## HgZn2SeS2 in #36
r²SCAN+rVV10 results
volume: 22.2 Å³/atom

## Rb2Ce3O6 in #12
DFT-r2SCAN results
volume: 20.5 Å³/atom

## Sc3GaO in #221
DFT-r2SCAN results
volume: 16.3 Å³/atom

## Y2ZrO5 in #62
DFT-r2SCAN results
volume: 11.8 Å³/atom

## MnFeCo2 in P4/mmm
DFT-r2SCAN results
volume: 11.5 Å³/atom

## Cu2CdSiSe3S in #31
DFT-HSE06 results
volume: 21.9 Å³/atom

## NaZr3N4 in #221
DFT-r2SCAN results
volume: 11.9 Å³/atom

## SmTiO3Cl in #12
DFT-HSE06 results
volume: 15.5 Å³/atom
expt.: volume 15.44 Å³/atom (diffraction)

## Ba3O2 in I41md
r²SCAN+rVV10 results
volume: 36.5 Å³/atom

## CaHfN2 in #166
DFT-r2SCAN results
volume: 13.0 Å³/atom

## ThTaN3 in #62
DFT-r2SCAN results
volume: 13.1 Å³/atom

## AuTl8 in #139
DFT-PBEsol results
volume: 27.5 Å³/atom

## SrGeO3 in #2
DFT-r2SCAN results
volume: 15.1 Å³/atom
expt.: SrGeO3 (C2/c): volume 15.91 Å³/atom (293 K, diffraction)

## Mg4Te3Se in #115
DFT-HSE06 results
volume: 31.8 Å³/atom

## HgZn3Se4 in Pmn21
DFT-HSE06 results
volume: 24.6 Å³/atom

## GaSiO3 in P-31m
DFT-r2SCAN results
volume: 11.5 Å³/atom

## Mg2HgZnS4 in #121
DFT-r2SCAN results
volume: 22.6 Å³/atom

## ErSiO in #166
DFT-HSE06 results
volume: 16.7 Å³/atom

## Ag2CdGeTe3S in Cm
r²SCAN+rVV10 results
volume: 29.0 Å³/atom

## Sr2Co(BO3)2 in #12
DFT-r2SCAN results
volume: 11.4 Å³/atom

## Cu2S in #96
DFT-r2SCAN results
volume: 14.6 Å³/atom
expt.: volume 15.02 Å³/atom (diffraction)

## ZrRhCu in #62
DFT-r2SCAN results
volume: 16.1 Å³/atom

## BaPbAl4O8 in Imm2
DFT-HSE06 results
volume: 14.1 Å³/atom

## GdBiTe3 in R3m
r²SCAN+rVV10 results
volume: 34.9 Å³/atom